SnGeO$_2$ (space group P4/nmm), (001) in-plane biaxial strain of -3% / rev-vdW-DF2 / theoretical smallest direct gap: 2.108 eV
SnCSi$_2$O$_8$ (space group Immm) / DFT (PBEsol) / volume: 8.9 Å³/atom
GeSi$_2$N$_4$ (space group R3m) / DFT (PBEsol) / lattice constant a: 5.596 Å / lattice constant c: 13.78 Å / density: 4.927 g/cm³ / mean distance to the nearest neighbour: 1.852 Å
iron (space group Fm$\bar{3}$m) / DFT (PBEsol) (remark: doubtful) / bulk modulus: 317 GPa; vs experiment: Fe (Im-3m): bulk modulus = 162 GPa (high-pressure X-ray diffraction)